Simulation summary

## Ti7MnAl24 (P4/mmm)
r²SCAN results
remark: the magnetic order is undecided
magnetic moment per atom: 0.1 μB per atom

## Mn2CuBe7Al2 (R-3m)
r²SCAN results
magnetic moment per atom: 0.0 μB per atom

## orthorhombic ZnBe2Si3N6 (C222, orthorhombic)
r²SCAN results
magnetic moment per atom: 0.0 μB per atom

## Zn3TeO6 (Pna21)
r²SCAN results
magnetic moment per atom: 0.0 μB per atom

## monoclinic HfAl4GeSb (P2_1/c, monoclinic)
r²SCAN results
magnetic moment per atom: 0.0 μB per atom

## tetragonal Y3Hf5Si5 (P4/mbm, tetragonal)
r²SCAN results
magnetic moment per atom: 0.0 μB per atom

## FeGaO3 (C2/m)
r2SCAN+U results
magnetic moment per atom: 0.0 μB per atom
observed: FeGaO3 (orthorhombic Pc2_1n, Pna21): saturation moment per atom = 0.09 μB (ceramic, 5 K, vibrating sample magnetometry)

## orthorhombic Cu3AgPO2 (Amm2, orthorhombic)
r2SCAN+rVV10 results
magnetic moment per atom: 0.0 μB per atom

## orthorhombic Al2Ge3N4 (Pca2_1, orthorhombic)
r²SCAN results
magnetic moment per atom: 0.0 μB per atom

## hexagonal BaAg4O3 (P-6c2, hexagonal)
r²SCAN results
magnetic moment per atom: 0.0 μB per atom

## TiGeF6 (R-3)
r²SCAN results
magnetic moment per atom: 0.0 μB per atom

## CuTiSbS4 (Pnma)
r2SCAN+rVV10 results
magnetic moment per atom: 0.0 μB per atom